First-principles data

Task: estimate the r2SCAN meta-GGA result for Bi at the Ge position (site 1 of 4) in Sn₂Si₃CGe₄ (Imm2, no. 44) (25% Bi doping).
Answer: electronic density of states near the Fermi level (within about 0.4 eV) 0.142 states/eV per atom

Q: What does DFT (PBEsol) give for the neutral N interstitial in α-elemental iron (32-atom simulation cell, with respect to the elemental phases)?
A: The E_form is 0.12 eV.

Task: estimate the r2SCAN+D3(BJ) result for As substituting for Se (site 1 of 2) in HfSeS (P-3m1) (1 in 16).
Answer: ΔE_sub 2.29 eV

Task: estimate the PBEsol0 result for MgSn2GeO4 (Pm).
Answer: calculated band-gap energy 2.44 eV

Task: estimate the DFT-LDA result for a neutral Ge-on-Si antisite defect (site 1 of 2) in SnGeSi₂O₈ (Cmm2, no. 35) (supercell size: 24 atoms).
Answer: calculated largest Eg near the Fermi energy 2.123 eV and calculated occupied-unoccupied gap 2.123 eV

In experiments on Ga3P2Sb (alloy, F-43m), the band gap is 1.7 eV (film, spectroscopic ellipsometry).
Task: estimate the PBEsol+D3 result for Ga3P2Sb (Imm2).
Answer: calculated band-gap energy 0.70 eV

Task: estimate the r2SCAN+D3(BJ) result for an isolated sheet of In₂SeS (P6₃mc, no. 186) (1 ML) (remark: doubtful).
Answer: ionisation energy 6.57 eV

Task: estimate the WC result for a (0001)-oriented surface of tellurium-I (11.9 Å slab) (remark: doubtful: it includes the strain energy of another functional's geometry).
Answer: surface energy γ 0.40 J/m^2

Task: estimate the r2SCAN meta-GGA result for a (101̄0)-oriented surface of Mg₃Zn₂CdO₆ (P31m, no. 157) (10.0 Å slab).
Answer: surface energy γ 1.29 J/m^2

Q: What does HSE06 hybrid DFT give for an isolated sheet of Al₂TeSe (R3m, no. 160) (2 layers thick) (remark: doubtful)?
A: The ionisation energy is 5.54 eV.

Q: What does DFT (PBEsol) give for CsRb₃O₄ (C2, no. 5)?
A: The incompressibility is 28 GPa.

Task: estimate the DFT (PBE) result for Ti at the Zr position in HfZrCN (R3m, no. 160) (on 1 of 7 sublattice sites).
Answer: electronic density of states near the Fermi level (within about 0.4 eV) 0.254 states/eV per atom

Task: estimate the DFT-LDA result for Ga at the Pt position (site 5 of 5) in Pt₁₀In₂AsP (Pmmm, no. 47) (10% Ga doping).
Answer: electronic density of states near the Fermi level (within about 0.4 eV) 0.333 states/eV per atom

Task: estimate the MACE-MPA-0 (machine-learned potential) result for Ga₄Al₄N₄As₃P (R3m, no. 160).
Answer: G_VRH 32.81 GPa, Young's modulus (Voigt–Reuss–Hill average) 87.35 GPa, elastic tensor component C11 125.0 GPa, elastic tensor component C12 68.00 GPa, elastic tensor component C13 53.83 GPa and elastic tensor component C33 180.8 GPa

Task: estimate the DFT (PBE) result for a (010)-oriented surface of TaNbO₅ (P2₁/m, no. 11) (7.7 Å slab) (remark: doubtful: it includes the strain energy of another functional's geometry).
Answer: surface energy γ 0.57 J/m^2

As measured, CdO (Fm-3m) has a mean surface energy of 0.5 J/m² (rough surface enthalpy from heat of dissolution of powder, heat of solution calorimetry).
Task: estimate the MACE-MPA-0 (machine-learned potential) result for a (001)-oriented surface of rock-salt cadmium monoxide (11.9 Å slab).
Answer: surface energy γ 0.52 J/m^2

Task: estimate the DFT (PBEsol) result for a (100)-oriented surface of tungsten digermanide (WGe₂) (I4/mmm, no. 139) (8.3 Å slab).
Answer: workfunction 4.79 eV

Q: What does HSE06@PBE give for the (11-20) surface of CuPt-ordered GaAlAs2 (R3m) (4.0 Å film)?
A: The calculated minimum direct band gap is 2.559 eV.

Task: estimate the rev-vdW-DF2 result for BiSbSeTe₂ (R3m, no. 160).
Answer: lattice parameter a 4.282 Å and unit-cell edge length c 30.24 Å

Q: What does DFT (PBE) give for a neutral Nb-site vacancy in NbWS₄ (P6̄m2, no. 187) (24-atom simulation cell, with respect to the elemental phases) (remark: doubtful: it includes the strain energy of another functional's geometry)?
A: The E_form is 5.36 eV.

Q: What does MACE-MPA-0 (machine-learned potential) give for neutral interstitial Se in lithium gallium diselenide (LiGaSe₂) (R3m, no. 160) (28-atom simulation cell, with respect to the elemental phases)?
A: The E_form is 1.04 eV.

Q: What does DFT (PBEsol) give for the (010) surface of alpha-V2O5 (Pmmn) (5.8 Å film)?
A: The nearest-neighbor distance averaged over all atoms is 1.694 Å, the height difference between the highest and lowest nuclei in the film is 4.395 Å and the shortest interatomic distance d_min is 1.586 Å.

Task: estimate the DFT (PBE) result for neutral interstitial Ge in PbGe₇ (P3m1, no. 156) (supercell size: 32 atoms).
Answer: electronic density of states near the Fermi level (within about 0.4 eV) 0.217 states/eV per atom

Task: estimate the DFT-LDA result for an isolated sheet of Sn₂S₃Se (P2₁/m, no. 11) (2 layers thick).
Answer: ionisation energy 6.39 eV

Task: estimate the r2SCAN+D3(BJ)-ATM result for a (001)-oriented surface of YSc₂N₃ (Cmcm, no. 63) (4.7 Å slab).
Answer: surface energy γ 1.29 J/m^2

Task: estimate the vdW-DF-C09 result for a sheet of ZnSiCS (R3m) (1 layer) (remark: doubtful: it includes the strain energy of another functional's geometry).
Answer: formation energy per atom 0.36 eV per atom

Task: estimate the SevenNet-0 (machine-learned potential) result for a (112̄0)-oriented surface of LaCu₂ (P6/mmm, no. 191) (4.3 Å slab).
Answer: surface energy γ 1.03 J/m^2

Task: estimate the rev-vdW-DF2 result for WMoTe₄ (Pmmn, no. 59).
Answer: atomic volume 25.7 A^3/atom

Task: estimate the DFT (PBE) result for NaLiMg2V2O8 (Amm2).
Answer: maximum zone-centre phonon frequency ω_max of the modelled cell 921.8 cm^-1 and excess enthalpy over a mechanical mixture of Cmcm LiMgVO₄ and Cmcm NaMgVO₄ 15.68 meV/atom

Task: estimate the PBEsol+D3(BJ) result for the (11-20) surface of Cd2Zn3S5 (R3m) (5.9 Å film).
Answer: ionisation energy 6.16 eV

Task: estimate the DFT (PBEsol) result for HfOTe (P3m1, no. 156).
Answer: electronic density of states near the Fermi level (within about 0.2 eV) 0.350 states/eV per atom and ⟨vF⟩ 3.288 10⁵ m/s

Task: estimate the DFT (PBEsol) result for a (001)-oriented surface of molybdenum tetraphosphide (MoP₄) (C2/c, no. 15) (10.8 Å slab).
Answer: surface energy γ 1.18 J/m^2